formula & space group & system & theory & remark & result & experimental value \\
\hline
intermetallic TaHfW₃ & I4mm & - & DFT (PBEsol) & - & formation energy -0.01 eV per atom & - \\
SrPt₂GeAl & I4̄m2 & - & MACE-MPA-0 (machine-learned potential) & - & bulk modulus 86 GPa & - \\
intermetallic Zn₅Ag₃Al₄ & Cm & - & DFT (PBEsol) & - & density of states within about 0.4 eV of the Fermi level 0.257 states/eV per atom; highest zone-centre vibration of the computed cell 280.9 cm⁻¹ & - \\
yttrium tantalum boride (YTaB₄) & P6/mmm & - & DFT (r2SCAN) & - & density 8.390 g/cm³; mean distance to the nearest neighbour 2.064 Å; lattice constant a 3.138 Å; lattice constant c 7.264 Å; mean distance from the Ta site to its 12 nearest neighbours 2.451 Å & - \\
In3Al2P3Sb2 & R3m & - & DFT (PBEsol) & - & volume 26.8 Å³ per atom & - \\
lanthanum iridium germanide (LaIrGe) & I4₁md & - & vdW-DF-cx & - & calculated band gap 0.00 eV & band gap = 0 eV (tI12 (LaPtSi), a metal, no gap) \\
V2GaC & R3m & - & PBEsol+DMFT & - & largest lasting moment of a d shell in the paramagnet 0.129 μB; largest instantaneous moment of a d shell 1.792 μB; mass enhancement of the quasiparticles 1.209 & - \\
In2GaN3 & P-3m1 & at 10 GPa & DFT (PBEsol) & without LO-TO splitting & highest zone-center phonon 600 cm⁻¹ & - \\
Al₃NP₂ & Imm2 & - & DFT (PBEsol) & - & calculated smallest direct gap 0.240 eV & - \\
In₂Al₅N₄As₃ & Cm & - & DFT (r2SCAN) & - & volume 16.1 Å³ per atom & - \\
ordered In₀.₅Ga₀.₅N & P3m1 & -2% strain applied along the [0001] axis & DFT (r2SCAN) & - & calculated band gap 0.77 eV & In0.5Ga0.5N (alloy, wurtzite, P63mc): band gap = 1.75 eV (film, 295 K, optical absorption) \\
lithium rhodium sulfide (LiRhS₂) & R3̄m & - & DFT (PBEsol) & - & hole mass (harmonic mean over directions) 1.477 m_e; shear modulus (Hill average) 32.41 GPa; Young's modulus (Hill average) 84.71 GPa; elastic constant C11 163.9 GPa; elastic constant C12 66.50 GPa & - \\
MgCdCu4O6 & Pmm2 & - & DFT (r2SCAN) & - & volume 10.8 Å³ per atom & - \\
Li₂Nb₂Se₃O & P3m1 & - & DFT-LDA & without LO-TO splitting & highest zone-center phonon 492 cm⁻¹ & - \\
HgGa₄P₄Te & R3m & - & HISS & - & calculated smallest direct gap 0.760 eV & - \\
niobium tungsten oxide (NbWO₄) & P2/m & - & DFT (PBEsol) & doubtful: it includes the strain energy of another functional's geometry & formation energy -1.96 eV per atom & - \\
zinc nitride (ZnN₆) & P2₁/c & +1.5% strain applied along the [010] axis & r²SCAN+D3(BJ)-ATM & - & volume 13.6 Å³ per atom & - \\
silver rhodium sulfide (AgRhS₂) & R3m & - & DFT (r2SCAN) & - & electron effective mass 0.28 electron masses & - \\
Sc6In3PN2 & C2/m & - & HISS & - & calculated band gap 0.00 eV & - \\
cadmium magnesium zinc sulfide (Cd₂Mg₃ZnS₆) & P1 & - & DFT (r2SCAN) & - & electron effective mass 0.24 electron masses & - \\
CdGeAsSb & Cc & - & DFT (r2SCAN) & - & lowest optical phonon at the zone centre (negative if imaginary) 40.58 cm⁻¹ & - \\
Zn₂SnTe₂Se₂ & P2 & at 6 GPa & PET-MAD-S 1.6 (machine-learned potential) & without LO-TO splitting & highest zone-center phonon 242 cm⁻¹ & - \\
intermetallic CaAl₂Ga₄ & I4/mmm & - & rVV10 & - & density of states within about 0.2 eV of the Fermi level 0.408 states/eV per atom & - \\
BaGeS2 & Pm & - & GLLB-SC & - & calculated smallest direct gap 2.054 eV & - \\